Crystal; Symmetry; Theory; Remark; Calculated VBM–CBM gap [eV]; lab value
triclinic Sr₃OI₃Cl; No. 2; an optimally tuned hybrid with spin-orbit coupling; -; 5.8; -
tetragonal SnZnK; No. 129; r2SCAN; -; 0.0; -
monoclinic Zr₃Po₃Cl₁₄; No. 3; HSE06+D3; -; 1.8; -
rhombohedral Ge₆Si; No. 148; HSE06; -; 1.0; -
trigonal Al₃MgTe₄I; No. 156; HSE06; -; 1.8; -
monoclinic PtSO₄; No. 15; HSE06; -; 3.7; -
hexagonal HgKAs; No. 194; HSE06; -; 0.0; band gap = 0.14 eV (single crystal, thermal activation fit of resistivity)
monoclinic NbKOCl₄; No. 5; HSE06; -; 3.7; -
orthorhombic GaCsOBr₂; No. 57; HSE06; -; 4.7; -
rhombohedral NaKH₂; No. 166; evGW0; -; 6.7; -
monoclinic Hg₂Zn₂S₃O₁₂; No. 15; DD-r²SCANH with spin-orbit coupling; -; 5.4; -
trigonal AlHSe; No. 156; LDA; -; 2.5; -
hexagonal PrBr₃; No. 176; r²SCAN+rVV10; 4f levels left out; 3.9; -
CuBS2; I-42d; DD-r²SCANH with spin-orbit coupling; -; 2.8; optical gap = 3.61 eV (at an unstated temperature, by diffuse reflectance, on a powder)
tetragonal Cd₂Au₃Nb₂; No. 139; r²SCAN+rVV10; -; 0.0; -
malayaite (SnCaSiO₅); -; DD-r²SCANH with spin-orbit coupling; -; 7.1; -